crystal & symmetry & measured & method & result \\
\hline
lithium hexafluoroplatinate(IV) (Li$_{2}$PtF$_{6}$) & P$\bar{3}$1m & Li2PtF6 (P21/c): volume = 11.02 Å³/atom (diffraction) & r2SCAN & mean atomic volume 10.3 Å3/atom \\
zircon-type bismuth vanadate & - & volume = 14.63 Å³/atom (diffraction) & r2SCAN & mean atomic volume 14.3 Å3/atom \\
Pt$_{3}$BBi & P4mm & - & PBE & total magnetic moment per atom 0.00 μB per atom \\
HfAsTe & Immm & - & r2SCAN+rVV10 & mean atomic volume 22.2 Å3/atom \\